Computed values

We ran PBE+D3(BJ) on orthorhombic niobium molybdenum sulfide NbMo3S8 (Imm2, no. 44) (+1% biaxial strain in the (001) plane, other dimensions held) and found that its strain energy is 1.314 meV/atom and its average in-plane stress (tensile positive) is 1.458 GPa. When an atomically thin sheet of magnesium tin bromide Mg2SnBr6 (+3% biaxial strain in its plane) is calculated with LDA, the electron affinity (EA) is 4.08 eV. When orthorhombic Sr-Hf-Fe-Ga compound SrHfFe2Ga10 (Pmmm, no. 47) is calculated with r²SCAN (remark: doubtful: it includes the strain energy of another functional's geometry), the formation energy per atom is -0.17 eV per atom. When hexagonal Ga3PAs2 (P63mc, no. 186) is calculated with LAK, the calculated bandgap energy is 1.54 eV. We ran PET-OMat-S (machine-learned potential) on orthorhombic HfNb7C2N6 (Pmm2, no. 25) and found that its lowest Γ-point phonon frequency excluding acoustic modes (imaginary reported as negative) is -98.21 cm-1. When orthorhombic AuTe2Cl (Cmcm, no. 63) (at 1.5 GPa) is calculated with PBE, the volume per atom is 27.0 Å³/atom. Measurements on AuTe2Cl (Cmcm) at ambient pressure find a volume of 26.16 Å³/atom (diffraction). We ran HSE06@PBE on trigonal HgSiCS (P3m1, no. 156) (remark: doubtful: the step to a band edge, which was taken from another method's bands, may not hold here) and found that its calculated bandgap energy is 1.05 eV. We ran PBE on tetragonal CdIn2SiO6 (I4/m, no. 87) and found that its calculated bandgap energy is 0.28 eV. We ran PET-OMat-S (machine-learned potential) on trigonal indium gallium aluminum phosphide InGaAlP3 (P3m1, no. 156) and found that its G_Hill is 39.93 GPa, its Young's modulus E in the Hill approximation is 100.9 GPa, its elastic stiffness constant C11 is 129.4 GPa, its elastic stiffness constant C12 is 43.76 GPa, its elastic stiffness constant C13 is 36.75 GPa and its elastic stiffness constant C33 is 145.6 GPa. We ran PBEsol on Ga4Al2P5Sb (Pm) and found that its formation energy per atom is -0.35 eV per atom. When YLaAl2O6 (P-3m1) is calculated with PBEsol (remark: without LO-TO splitting), the highest phonon wavenumber at q = 0 (without LO–TO splitting) is 874 cm-1. When orthorhombic LiGaAsCl (I212121, no. 24) (at 6 GPa) is calculated with PBE (remark: doubtful), the ε_s is 12.1. We ran PBE on cubic ReSTe (F-43m, no. 216) (+1.5% shear strain between [001] and [110]) and found that its average distance from each atom to its closest neighbor is 2.503 Å, its shortest Te–neighbor distance in the first coordination shell is 2.812 Å and its d_max from Te to its first coordination shell is 2.834 Å. We ran HSE06 on monoclinic Mg2GeSnO6 (Cc, no. 9) (+0.5% biaxial strain in the (100) plane) and found that its calculated minimum vertical band gap is 3.982 eV. We ran PET-OMAD-S (machine-learned potential) on trigonal CdZnSSe (P3m1, no. 156) (at 1 GPa) and found that its volume per atom is 23.1 Å³/atom. We ran WC on cubic copper fluoride CuF (F-43m, no. 216) (remark: doubtful: it includes the strain energy of another functional's geometry) and found that its energy relative to the I4/mmm phase is 76.10 meV/atom. We ran PET-MAD-S 1.6 (machine-learned potential) on orthorhombic Cd-In compound Cd3In (Immm, no. 71) (-0.8% uniaxial strain along [100]) and found that its volume per atom is 23.4 Å³/atom. When natrite (Na2CO3) (+1% biaxial strain in the (010) plane) is calculated with GLLB-SC (remark: doubtful), the hole effective mass m_h* harmonically averaged over directions is 3.445 mₑ. We ran GFN1-xTB (tight binding) on trigonal cobalt nickel silicide Co2NiSi6 (P-3m1, no. 164) (-1% biaxial strain in the (0001) plane) and found that its volume per atom is 13.8 Å³/atom. We ran PBEsol+D3 on hexagonal indium gallium aluminum oxide In2GaAlO6 (P-6m2, no. 187) and found that its calculated minimum vertical band gap is 2.020 eV. When monoclinic GeSi5N8 (Pm, no. 6) is calculated with HSE06@PBE, the calculated bandgap energy is 5.44 eV. When rhombohedral Sr2HgB2O6 (R-3m, no. 166) (-2% biaxial strain in the (0001) plane) is calculated with PET-OMAD-S+D3(BJ) (machine-learned potential), the volume per atom is 12.3 Å³/atom. We ran PET-OMat-S (machine-learned potential) on CuCr2O4 (Fd-3m) and found that its volume per atom is 10.8 Å³/atom. As measured, CuCr2O4 (I41/amd) has a volume of 10.13 Å³/atom (295 K, diffraction). When cubic Ca4Te3Se (Pm-3m, no. 221) is calculated with PBEsol, the length of lattice vector a is 6.204 Å, the mass density is 4.325 g/cm³ and the average distance from each atom to its closest neighbor is 3.102 Å. We ran PBEsol on Cu2FeSSe2 (P3m1) (+2% uniaxial strain along [11-20]) and found that its mean density of states in a window of roughly ±0.4 eV centred on E_F is 0.511 states/eV per atom, its spin polarisation near the Fermi level is -13.33 %, its maximum local spin moment is 2.576 μ_B, its strain energy is 0.896 meV/atom and its longitudinal stress in uniaxial tension (+) or compression (−) is 1.107 GPa. When trigonal tantalum niobium vanadium nitride Ta3NbV2N6 (P321, no. 150) (+1.6% biaxial strain in the (0001) plane, other dimensions held) is calculated with PBE (remark: doubtful), the mean density of states in a window of roughly ±0.4 eV centred on E_F is 0.230 states/eV per atom. We ran PBEsol on tetragonal tungsten molybdenum oxide WMoO6 (P4cc, no. 103) (-1% biaxial strain in the (100) plane) (remark: doubtful) and found that its shortest W–neighbor distance in the first coordination shell is 1.754 Å. When columbite-type MgNb2O6 is calculated with PBEsol, the volume per atom is 11.3 Å³/atom. In the lab, it shows a volume of 11.31 Å³/atom (diffraction). We ran PBE on tetragonal tin germanide SnGe (I-4m2, no. 119) (+3.6% uniaxial strain along [110]) (remark: doubtful) and found that its strain energy is 8.921 meV/atom. When monoclinic barium gadolinium bromide BaGdBr5 (C2/c, no. 15) is calculated with PBE+U, the calculated gap between occupied and unoccupied bands at the sampled k-points (may overestimate the band gap, reported as 0 below 0.1 eV) is 3.00 eV. When LaTiSi2 (Pmn21) is calculated with PBE, the d_max from La to its first coordination shell is 3.185 Å. When tetragonal ScGaN2O8 (P-4, no. 81) is calculated with MACE-MPA-0 (machine-learned potential), the formation energy per atom is -1.04 eV per atom.